DFT results

| compound | symmetry | expt. | theory | result |
|---|---|---|---|---|
| TiNbRu4Al2 | P4/mmm | - | PET-OMat-S (machine-learned potential) | elastic constant C$_{44}$ 95.42 GPa |
| Au | Fm-3m | C44 42 GPa (fcc, 298 K), Poisson's ratio 0.44 (annealed), longitudinal speed of sound 3240 m/s (293 K, hard drawn), transverse speed of sound 1.2 km/s (polycrystal, 295 K), Debye temperature 155 K (single crystal, from elastic constants, from literature single-crystal elastic constants) | revPBE | elastic constant C$_{44}$ 23.36 GPa; Poisson's ratio (Hill) 0.437; longitudinal acoustic velocity (polycrystalline average) 2.883 km s⁻¹; aggregate shear-wave velocity V$_S$ 0.964 km s⁻¹; θ$_D$^el 123.9 K |